Simulation summary

| compound | symmetry | case | functional | remark | result | lab value |
|---|---|---|---|---|---|---|
| CoAgCu | P3m1 | -4.5% biaxial strain in the (0001) plane, other dimensions held | PBE | - | theoretical bandgap energy 0.00 eV | - |
| Fe2GeS2Se | Pc | -1.6% [001] uniaxial strain | GLLB-SC | - | directionally averaged hole effective mass (harmonic mean) 0.529 m0 | - |
| LiCuBr2 | - | 2D sheet, +1% in-plane uniaxial strain perpendicular to the shortest lattice vector, other dimensions fixed | MACE-MPA-0 (machine-learned potential) | - | strain energy 0.233 meV atom⁻¹; in-plane uniaxial stress (+ tensile, − compressive) 0.165 N/m | - |
| SrAl2HfO6 | R32 | - | r2SCAN+rVV10 | - | theoretical bandgap energy 4.13 eV | - |
| Gd2SeS | R-3m | - | SevenNet-l3i5 (machine-learned potential) | - | G_VRH 31.02 GPa; E_VRH 81.66 GPa; ν_VRH 0.316; isotropic aggregate VP 3.915 km/s; speed of sound (shear waves, polycrystal) 2.030 km/s; Debye temperature derived from elastic moduli 236.3 K | - |
| K6RhCrF12 | R-3m | - | PBE | - | maximum spin magnetic moment on a single atom 2.807 Bohr magnetons | - |
| CoPd | P-6m2 | - | optB88-vdW | - | density of states N(E) averaged over approximately EF ± 0.2 eV 1.037 states/eV per atom; mean Fermi speed 3.279 10⁵ m/s; degree of spin polarisation around EF -74.65 %; maximum spin magnetic moment on a single atom 1.850 Bohr magnetons | CoPd (alloy, Fm-3m): ordered moment = 2 μB (for Co, neutron diffuse scattering) |
| Bi2GaInS6 | P-6m2 | - | MACE-MPA-0 (machine-learned potential) | - | mean atomic volume 25.2 Å³ per atom | - |
| Na2Cu2TeO6 | C2/m | - | PBEsol | doubtful | electron band mass 4.98 m0 | - |
| O3-NaRhO2 | - | -3% (0001) biaxial strain | PBEsol | - | strain energy 19.33 meV atom⁻¹; average in-plane stress (tensile positive) -9.471 GPa | - |
| GaAlSb2 | Cm | +2.4% (001) biaxial strain | HSE06@PBE | - | theoretical bandgap energy 0.57 eV | - |
| zirconium germanate | Pmmm | - | PBE | - | lowest zone-center optical phonon frequency (negative if imaginary) 39.09 1/cm | - |
| IrCu2Al3 | Cmmm | +3.6% (001) biaxial strain | PET-OMAD-S (machine-learned potential) | - | strain energy 16.04 meV atom⁻¹; average in-plane stress (tensile positive) 5.589 GPa | - |
| PtS2 | P-3m1 | -0.8% biaxial strain in the (0001) plane | r2SCAN+D3(BJ)-ATM | doubtful: it relaxed to a cell whose proportions differ from the given one's by over 8% | mean atomic volume 19.0 Å³ per atom | unstrained PtS2 (P-3m1): volume = 18.26 Å³/atom (diffraction) |
| Ti2SiGe | Pmmm | +1.5% (001) biaxial strain | PBEsol | doubtful | strain energy 4.529 meV atom⁻¹ | - |
| Ag2CdSn | P3m1 | +3% (10-10) biaxial strain | PBE | - | density of states N(E) averaged over approximately EF ± 0.2 eV 0.350 states/eV per atom; mean Fermi speed 9.406 10⁵ m/s; average in-plane stress (tensile positive) 0.976 GPa | - |
| Tl3SbS3 | R3m | +0.75% uniaxial strain along [11-20] | PBEsol | - | lowest zone-center optical phonon frequency (negative if imaginary) 31.89 1/cm | - |
| WMoS2Se2 | Pm | -1.5% (001) biaxial strain | r2SCAN+D3(BJ) | - | directionally averaged hole effective mass (harmonic mean) 0.859 m0; strain energy 7.488 meV atom⁻¹; average in-plane stress (tensile positive) -4.155 GPa | - |
| Li2NbSe2 | P-4m2 | ordered, space group P-4m2, 33% unlike pairs | r2SCAN | - | lattice parameter a 4.167 angstrom; unit-cell parameter c 5.886 angstrom; ρ_calc 4.301 g/cm3; average nearest-neighbour interatomic distance 2.549 angstrom | - |
| Ba2Au3Sb3O8 | R32 | - | PBE | - | formation energy -1.02 eV/atom | - |
| Pt6GeSi2 | P31m | +0.75% (0001) biaxial strain | r2SCAN+rVV10 | - | density of states N(E) averaged over approximately EF ± 0.2 eV 0.164 states/eV per atom; strain energy 0.916 meV atom⁻¹; average in-plane stress (tensile positive) 1.384 GPa | - |
| SnGe3O8 | Cmmm | - | PBEsol | - | lattice parameter a 6.347 angstrom; b 6.429 angstrom; unit-cell parameter c 5.953 angstrom; ρ_calc 6.353 g/cm3; average nearest-neighbour interatomic distance 1.912 angstrom; shortest Ge nearest-neighbour distance 1.887 angstrom | - |
| CuAu-ordered Ga2SbAs | P-4m2 | +1.12% [110]/[001] shear strain | LDA | - | lowest zone-center optical phonon frequency (negative if imaginary) 61.59 1/cm | - |
| LaScGa2O6 | P4/mmm | in the unit cell of LaYGa2O6 | PBE | doubtful | directionally averaged hole effective mass (harmonic mean) 0.993 m0 | - |
| rhombohedral BiFeO3 | R3c | -2% biaxial strain in the (10-10) plane | PET-OMat-S (machine-learned potential) | not the ground state | strain energy 5.431 meV atom⁻¹; average in-plane stress (tensile positive) -3.441 GPa | - |
| η2-AlCu | - | - | PBEsol | - | shortest Cu nearest-neighbour distance 2.382 angstrom; maximum distance from Cu to its first-shell neighbors 2.766 angstrom | - |
| ZrV5CN5 | P3m1 | +2% biaxial strain in the (0001) plane | r2SCAN | - | lattice parameter a 2.905 angstrom; unit-cell parameter c 15.54 angstrom; ρ_calc 6.260 g/cm3; average nearest-neighbour interatomic distance 2.087 angstrom; shortest N nearest-neighbour distance 2.061 angstrom; maximum distance from N to its first-shell neighbors 2.484 angstrom | - |
| MgAl2S2Se2 | C2 | - | PBEsol | - | ρ_calc 3.058 g/cm3; average nearest-neighbour interatomic distance 2.331 angstrom; lattice parameter a 7.861 angstrom; b 10.33 angstrom; unit-cell parameter c 5.557 angstrom; conventional unit cell angle β 133.7 deg | - |
| MgZn3S3Se | R3m | - | PBEsol | - | mean atomic volume 20.8 Å³ per atom | - |
| InAlO3 | R3c | under biaxial strain of +4.5% in the (0001) plane, other dimensions fixed | PBE | - | average nearest-neighbour interatomic distance 2.008 angstrom; shortest O nearest-neighbour distance 1.960 angstrom; maximum distance from O to its first-shell neighbors 2.327 angstrom | - |
| Cs2PtC2 | P-3m1 | - | PET-OMat-S (machine-learned potential) | - | mean atomic volume 30.1 Å³ per atom | volume = 28.71 Å³/atom (diffraction) |
| NaLiNb2O6 | R3 | - | PBE0 | - | theoretical bandgap energy 5.32 eV | - |